r2SCAN predicts that Tm15H4O15F11 (P3m1) (remark: 4f levels left out) has a calculated bandgap of 4.47 eV.
HSE06 predicts that tetragonal SrCuSF (P4/nmm) has a calculated bandgap of 2.87 eV. In the lab, SrCuSF (P4/nmm) shows a band gap of 3.1 eV.
HSE06 predicts that Mg5Sn3(CN2)2N6 (R-3m) has a calculated bandgap of 3.35 eV.
DD-RSH-CAM gives α-beryllia a calculated bandgap of 11.76 eV. When BeO (P63mc) is measured, the band gap is 10.4 eV.
HSE06 predicts that tetragonal NaSrHgBi (P4/nmm) has a calculated bandgap of 0.71 eV.
DD-RSH-CAM with spin-orbit coupling gives trigonal BaAs$_2$O$_6$ (P-31m) a calculated bandgap of 7.54 eV.
HSE06 gives cubic Cu$_3$ZnScTe$_4$ (P-43m) a calculated bandgap of 2.00 eV.
r2SCAN predicts that monoclinic PaZr$_5$N$_6$ (C2/m) has a calculated bandgap of 0.00 eV.
DD-r2SCANH gives MgO (Fm-3m) a calculated bandgap of 8.70 eV. As measured, MgO (Fm-3m) has a band gap of 7.8 eV.
HSE06 gives triclinic CAsOF$_7$ (P-1) a calculated bandgap of 7.44 eV.
r2SCAN+U gives MgNiB8O14 (Amm2) a calculated bandgap of 3.62 eV.
r2SCAN gives tetragonal Ti$_2$Cu$_3$ (I4/mmm) a calculated bandgap of 0.00 eV.
HSE06 gives hexagonal WB$_3$As$_5$ (P6$_3$mc) a calculated bandgap of 0.70 eV.
HSE06 gives monoclinic diselenium pentoxide (P2$_1$/c) a calculated bandgap of 4.70 eV.
r2SCAN+U predicts that O'3-NaNiO2 (C2/m) has a calculated bandgap of 0.73 eV.
r2SCAN predicts that Co4Rh2O9 (P-3c1) has a calculated bandgap of 1.02 eV.
HSE06 predicts that rhombohedral NiGeO$_3$ (R-3) has a calculated bandgap of 4.76 eV.
HSE06 gives orthorhombic CsInSb$_4$ (Pnma) a calculated bandgap of 0.78 eV.
HSE06 gives trigonal Mg$_3$Zn$_5$O$_8$ (P3m1) a calculated bandgap of 2.87 eV.
DD-RSH-CAM gives monoclinic aluminum orthoborate (C2/c) a calculated bandgap of 10.61 eV.
HSE06 gives monoclinic Cs$_2$CuNbTe$_4$ (C2) a calculated bandgap of 1.61 eV.
G0W0 with spin-orbit coupling gives tetragonal Be$_2$TeSe (I-42d) a calculated bandgap of 3.39 eV.
rev-vdW-DF2 gives CaC2-type barium acetylide a calculated bandgap of 1.51 eV.
HSE06 gives hexagonal BaZn(CO$_3$)F$_2$ (P6$_3$/m) a calculated bandgap of 7.02 eV.